According to DFT (LDA), gallium aluminum antimonide (GaAl2Sb3) (No. 9) has a theoretical width of the largest electronic gap close to EF of 0.805 eV and a theoretical E_gap (HOMO-LUMO) of 0.805 eV. According to DFT-PBEsol, Zr2Ni4GaSb (C2/m) has a cell volume per atom of 14.9 A^3/atom. According to DFT-HSE06, the (010) surface of Au6CuAl2 (Fmmm) (11.2 Å film) has a WF of 4.57 eV. At the HISS level, the (110) surface of RbHgF2Br (P21/m) (11.7 Å film) (remark: doubtful: it includes the strain energy of another functional's geometry) shows an E_surf of 0.10 J/m2. According to MS1, a V(Bi)^× center in Hf-Pt-Bi compound Hf6PtBi (No. 200) (32-atom cell, from the pure elements) (remark: doubtful: it includes the strain energy of another functional's geometry) has a formation enthalpy of 3.65 eV. At the DFT-r2SCAN level, a Fe(Mn)^× center in Hf-Zr-Mn-Fe compound HfZrMnFe (No. 216) (32-atom cell, from the pure elements) (remark: doubtful: it includes the strain energy of another functional's geometry) shows a formation enthalpy of -0.42 eV. According to PET-OMat-S+D3(BJ) (machine-learned potential), a Fe(In) center (site 1 of 3) in indium telluride (In7Te10) (No. 155) (1 in 14) has a substitution energy E_sub of 1.66 eV. According to DFT-PBEsol, nickel germanide (Ni2Ge) (No. 189) has a formation energy per atom of -0.35 eV per atom. Measurements on Ni2Ge (Pnma) find a formation enthalpy of -110.1 kJ/mol. At the DFT-PBEsol level, iron hafnium silicide (Fe2Hf3Si4) (No. 12) shows a cell volume per atom of 14.7 A^3/atom. At the DFT-r2SCAN level, a V(Pt)^× center (site 2 of 5) in W-Rh-Pt compound WRhPt14 (No. 123) (32-atom cell) shows a mean radial displacement of the defect's first coordination shell (positive outward) of -0.046 Å and a maximum host-atom displacement of 0.075 Å. According to DFT-r2SCAN, a Pb(Sn) center (next to 3 Ge and 1 Si) in SnGe4Si (No. 6) (1 in 4) has a substitution energy E_sub of 0.59 eV. At the DFT-PBEsol level, Ta2BP (P63/mmc) shows a lowest zone-centre optic mode frequency (negative when imaginary) of 102.2 cm⁻¹. According to PET-MAD-S 1.6 (machine-learned potential), a (101)-oriented Ag2TeI4 surface (No. 87) (11.0 Å film) has an E_surf of 0.09 J/m2. At the MGGAC level, the Hf-Zr-Rh compound Hf2Zr3Rh3 (No. 71) shows an electronic density of states near the Fermi level (within about 0.2 eV) of 0.872 states/eV per atom. According to EV93, the Mg-Rh-Zn-Ga compound MgRh4ZnGa2 (No. 123) has an electronic density of states near the Fermi level (within about 0.4 eV) of 0.308 states/eV per atom. At the rev-vdW-DF2 level, a free-standing 2D crystal of ScSiTe3 (No. 162) (2 layers) shows a CBM depth below vacuum of 4.95 eV. According to DFT-r2SCAN, a Mo(Re)^× center (site 2 of 2) in a sheet of molybdenum rhenium sulfide (MoReS4) (36-atom cell) (remark: doubtful: a missing or small moment may come from starting with too little spin, or none) has a theoretical width of the largest electronic gap close to EF of 0.827 eV and a theoretical E_gap (HOMO-LUMO) of 0.000 eV. At the r2SCAN+D3(BJ) level, a sheet of AsSeCl (P63mc) (1 layer) shows a cleavage energy Ecl of 0.31 J/m2. At the DFT-PBEsol level, Al substituting for Si in Nb4ZnSi (P4/mcc) (1 in 4) shows an electronic density of states near the Fermi level (within about 0.4 eV) of 0.721 states/eV per atom. At the DFT-HSE06 level, a (100)-oriented BaCuSF surface (No. 129) (8.1 Å film) shows a theoretical energy band gap of 2.86 eV. When bulk BaCuSF (P4/nmm) is measured, the optical gap is 3.2 eV (at about 300 K). At the MS1 level, the (100) surface of W5Ag3 (Immm) (8.3 Å film) shows a WF of 4.10 eV. According to DFT-r2SCAN, the Zr-Fe-Ni compound ZrFeNi4 (No. 216) has a unit-cell parameter a of 6.700 Å, a calculated density of 8.433 g/cm3, an average nearest-neighbor distance of 2.491 Å and an average distance from Ni to its 6 nearest neighbors of 2.369 Å. According to DFT-PBEsol, a (11-20) slab of Co-Ni-Cu compound Co2NiCu (No. 160) (3.7 Å film) has an average nearest-neighbor distance of 2.329 Å, a geometric slab thickness excluding atomic radii of 2.436 Å and a shortest interatomic contact of 2.218 Å. According to HISS, a (100) slab of Fe-Co compound Fe5Co3 (No. 139) (5.9 Å film) (remark: doubtful: the cells may be in different spin or electronic states, so their differences needn't come from the stated change) has a WF of 4.62 eV.